Simulation summary

According to HSE06 hybrid DFT, chalcopyrite ZnSnAs2 [I-42d] (+0.5% biaxial strain in the (001) plane) (remark: without LO-TO splitting) has a highest Γ-point phonon frequency of 234 1/cm. According to PET-OMAD-S (machine-learned potential), SnGe<sub>2</sub>SiO<sub>8</sub> [No. 65] (remark: without LO-TO splitting) has a highest Γ-point phonon frequency of 828 1/cm. At the HISS level, TiYB4 [Immm] (using the YZrB4 cell parameters) shows a computed E<sub>gap</sub> of 0.00 eV. According to BEEF-vdW, V<sub>4</sub>CrFe [No. 123] (remark: without LO-TO splitting) has a highest Γ-point phonon frequency of 335 1/cm. At the PET-MAD-S 1.6 (machine-learned potential) level, Hf2Al [P-62m] shows an E<sub>f</sub> of -0.17 eV atom⁻¹. According to HSE06 hybrid DFT, InGaAsP [No. 115] (+0.75% uniaxial strain along [001]) has a ⟨ε<sub>⊥</sub>⟩ of -0.243 %. At the rMS-RPBEl level, Ba<sub>4</sub>In<sub>2</sub>AlGaO<sub>10</sub> [No. 44] shows a Ba<sub>2</sub>InGaO<sub>5</sub>–Ba<sub>2</sub>InAlO<sub>5</sub> mixing energy (Ima2 endmembers as reference) of 0.162 meV per atom. According to PET-OMat-S (machine-learned potential), YAg<sub>2</sub>Zn<sub>2</sub> [No. 139] (+1.2% biaxial strain in the (110) plane) has a lowest q = 0 optical phonon frequency ν<sub>opt</sub> (minus sign if imaginary) of 81.55 1/cm. According to r2SCAN+D4, In<sub>2</sub>NP [No. 31] has an E<sub>f</sub> of -0.12 eV atom⁻¹. At the DFT (PBEsol) level, WPd4 [I4/m] shows a V/N of 14.5 Å³/atom. At the DFT (PBEsol) level, LuNiZn4 [P-6m2] shows an E<sub>f</sub> of -0.33 eV atom⁻¹. At the PET-OMAD-S (machine-learned potential) level, NaGaAsH [P3m1] shows a bulk modulus B<sub>0</sub> of 34 GPa. According to rVV10, MoN<sub>2</sub>F<sub>4</sub> [No. 2] (at 2 GPa) (remark: without LO-TO splitting) has a highest Γ-point phonon frequency of 2322 1/cm. According to DFT-LDA, rhombohedral Bi<sub>2</sub>Se<sub>3</sub> [No. 166] (+2.4% uniaxial strain along [11-20], other dimensions held) has an E<sub>strain</sub> of 4.559 meV per atom and a longitudinal stress in uniaxial tension (+) or compression (−) of 2.184 GPa. According to PET-MAD-S 1.6 (machine-learned potential), RaCd<sub>2</sub>Bi<sub>2</sub> [No. 164] has a G<sub>H</sub> of 16.13 GPa, a VRH Young's modulus of 43.01 GPa, an elastic tensor component C<sub>11</sub> of 76.86 GPa, an elastic tensor component C<sub>12</sub> of 24.98 GPa, an elastic tensor component C<sub>13</sub> of 28.16 GPa and an elastic tensor component C<sub>33</sub> of 70.99 GPa. At the SevenNet-0 (machine-learned potential) level, CdNiC<sub>2</sub>O<sub>6</sub> [No. 148] (+1% biaxial strain in the (0001) plane) shows a V/N of 10.6 Å³/atom. According to OFR2, Be<sub>2</sub>CdSe<sub>3</sub> [No. 9] has an E<sub>f</sub> of -0.77 eV atom⁻¹. At the HSE06 hybrid DFT level, V<sub>4</sub>ZnC<sub>2</sub>P [No. 187] (on the lattice of V4AlC2P) shows a computed E<sub>gap</sub> of 0.00 eV. According to HSE06 hybrid DFT, GaGe<sub>2</sub>Sb [No. 122] (remark: without LO-TO splitting) has a highest Γ-point phonon frequency of 280 1/cm. At the PET-OMAD-S (machine-learned potential) level, GaAl<sub>5</sub>PAs<sub>5</sub> [No. 156] (-1.2% biaxial strain in the (0001) plane) shows an E<sub>strain</sub> of 3.193 meV per atom and an average in-plane stress (tensile positive) of -1.927 GPa. According to r2SCAN meta-GGA, La<sub>4</sub>Pt [No. 10] has a lowest q = 0 optical phonon frequency ν<sub>opt</sub> (minus sign if imaginary) of 34.53 1/cm. At the DFT (PBEsol) level, Ag<sub>2</sub>CdSiSSe<sub>3</sub> [No. 8] (+2% biaxial strain in the (001) plane) shows an E<sub>strain</sub> of 2.978 meV per atom and an average in-plane stress (tensile positive) of 0.981 GPa. At the DFT (PBEsol) level, Al6NP5 [P3m1] shows a lowest q = 0 optical phonon frequency ν<sub>opt</sub> (minus sign if imaginary) of 61.57 1/cm. At the DFT (PBEsol) level, hcp Ru [P63/mmc] (+1% uniaxial strain along [1-100]) shows a V/N of 13.4 Å³/atom. When unstrained Ru (P63/mmc) is measured, the volume is 13.55 Å³/atom (diffraction). At the r2SCAN meta-GGA level, Ba<sub>4</sub>As<sub>2</sub>HBr [No. 166] (-1.5% biaxial strain in the (0001) plane) shows an E<sub>strain</sub> of 2.352 meV per atom and an average in-plane stress (tensile positive) of -0.721 GPa. According to r2SCAN meta-GGA, Cu<sub>3</sub>AsTe<sub>4</sub> [No. 121] has a V/N of 26.5 Å³/atom. At the DFT (PBEsol) level, Si3Ge3N8 [R-3m] shows an elastic tensor component C<sub>13</sub> of 85.87 GPa, an elastic tensor component C<sub>33</sub> of 637.8 GPa, an elastic tensor component C<sub>44</sub> of 179.9 GPa, a polycrystalline Poisson's ratio ν (Hill average) of 0.195, a hardness (Vickers, empirical estimate) of 30.88 GPa and a polycrystalline longitudinal sound velocity of 9.991 km s⁻¹. According to DFT-LDA, GeSi<sub>2</sub> [No. 119] has a computed E<sub>gap</sub> of 0.41 eV. According to r2SCAN meta-GGA, GeSi<sub>9</sub> [No. 82] has a lattice parameter along the a axis of 8.633 Å, a lattice constant c of 5.460 Å, a volumetric mass density of 2.656 g/cm³ and a mean nearest-neighbour distance of 2.359 Å. At the DFT-LDA level, Ge3Si5 [R3m] (+0.8% uniaxial strain along [0001]) shows a computed minimum direct energy gap of 0.673 eV. At the r2SCAN meta-GGA level, Hf<sub>2</sub>TiS<sub>5</sub>Se [No. 8] (remark: doubtful: it includes the strain energy of another functional's geometry) shows an E<sub>f</sub> of -1.68 eV atom⁻¹. At the PBEsol on HSE06 bands with spin–orbit coupling level, Te<sub>2</sub>Se [No. 160] shows an isotropic average of the electron mobility at T = 300 K of 695.4 cm2/V·s, an in-plane (basal) electron mobility at 300 K of 815.8 cm2/V·s, an electron mobility along the c axis at 300 K of 454.7 cm2/V·s, an electron mobility at 300 K averaged over directions in the strained plane of 815.8 cm2/V·s, a μ<sub>n</sub> (300 K, normal to strain plane) of 454.7 cm2/V·s and an orientation-averaged mobility of holes at 300 K of 76.07 cm2/V·s.